Calculations on rutile (TiO₂) (P = 6 GPa) with PBE yield a change in volume of -2.718 %.
Calculations on W2F5 (Imma) with HSE06 (remark: doubtful: a missing or small moment may come from starting with too little spin, or none) yield a calculated band gap of 0.00 eV.
With HSE06, we obtain for a two-dimensional structure of TiSeTe a calculated band gap of 0.97 eV.
With PBE, we obtain for intermetallic Tb₁₂Mn₆Pb (Im-3) a volume of 24.7 Å³ per atom.
With CHGNet 0.3.0 (machine-learned potential), we obtain for AlBiLaScO₆ (R3) a volume of 12.4 Å³ per atom.
With PBEsol, we obtain for intermetallic Ti₄Co₅Ni (P4/mmm) (-0.5% (110) biaxial strain) a volume of 12.0 Å³ per atom.
Calculations on intermetallic Mn₇FeNi₈ (Fmmm) (-0.5% [100] uniaxial strain) with PBE yield a lattice constant a of 5.640 Å, a lattice constant b of 11.34 Å, a lattice constant c of 12.33 Å, a density of 7.660 g/cm³, a mean distance to the nearest neighbour of 2.511 Å and a shortest distance from Ni to its first shell of neighbours of 2.503 Å.
Calculations on Hf2CO2 (I-4m2) (at 3 GPa) with GW (G0W0@PBE) yield a calculated band gap of 1.29 eV.
Calculations on ZnPbSSe (R3m) with GLLB-SC yield an electron effective mass of 0.52 electron masses.
With WC, we obtain for the hafnium zirconium oxide HfZrO₄ (P-4m2) (remark: doubtful: it includes the strain energy of another functional's geometry) a formation energy of -3.64 eV per atom.
Calculations on B8 BaO with GW (G0W0@PBEsol) yield a calculated smallest direct gap of 3.747 eV. Measurements on BaO (NaCl type, Fm-3m) find a smallest direct gap of 3.98 eV (single crystal, 2 K, direct gap at X point).
Calculations on intermetallic MnCoPtNi (Pmm2) (-0.5% (100) biaxial strain) with SevenNet-0 (machine-learned potential) yield an energy relative to the unstrained cell of 0.629 meV/atom and a mean in-plane stress, positive in tension of -1.649 GPa.
With PBE, we obtain for cubic BaZrO3 (Pm-3m) (+1.2% biaxial strain in the (110) plane) a volume of 15.4 Å³ per atom. As measured, unstrained BaZrO3 (Pm-3m) has a volume of 14.73 Å³/atom (diffraction).
Calculations on the rhenium molybdenum oxide ReMoO₆ (P4/mmm) (P = 2.5 GPa) with PBEsol yield a density of states within about 0.2 eV of the Fermi level of 0.154 states/eV per atom.
With PET-MAD-S 1.6+D3(BJ) (machine-learned potential), we obtain for Ga4Al2SbPAs4 (C2) (+1% biaxial strain in the (001) plane) a volume of 23.2 Å³ per atom.
With SCAN, we obtain for intermetallic MgPt₂In₃ (R3m) a volume of 20.9 Å³ per atom.
With r2SCAN, we obtain for SnGe₄Te₅ (Cm) (+1.2% (001) biaxial strain) (remark: doubtful) an electron effective mass of 0.20 electron masses.
Calculations on the magnesium zinc oxide MgZn₂O₃ (R3) (+1.6% (0001) biaxial strain) with PBE yield a calculated smallest direct gap of 1.671 eV. Experiment gives MgZn2O3 (alloy, P63mc) a band gap of 3.99 eV (film, optical transmission).
With PBEsol, we obtain for rock-salt HgS (cell parameters taken from CdS) a mean distance to the nearest neighbour of 2.695 Å and a mean distance from the Hg site to its 6 nearest neighbours of 2.695 Å.
With r2SCAN, we obtain for RuPd2Co3Si3 (Amm2) a magnetic moment of 0.42 μB per atom.
Calculations on AlGaAsSb (Pmm2) with PBEsol yield a calculated smallest direct gap of 0.309 eV.
Calculations on klockmannite CuSe (P6₃/mmc) with PBEsol yield a lattice constant a of 3.960 Å, a lattice constant c of 17.19 Å, a density of 6.083 g/cm³, a mean distance to the nearest neighbour of 2.347 Å and a shortest distance from Cu to another atom of 2.286 Å. Experimentally, it has a = 3.938, c = 17.25 Å (klockmannite) and a density of 5.99 g/cm³ (298 K).
With LDA, we obtain for intermetallic AlInMnNi (P4/mmm) (+2% (001) biaxial strain) a magnetic moment of 0.55 μB per atom.
Calculations on wurtzite BP (P63mc) (+1% biaxial strain in the (0001) plane) with r2SCAN yield a volume of 11.9 Å³ per atom. Measurements on unstrained BP (F-43m) find a volume of 11.68 Å³/atom (diffraction).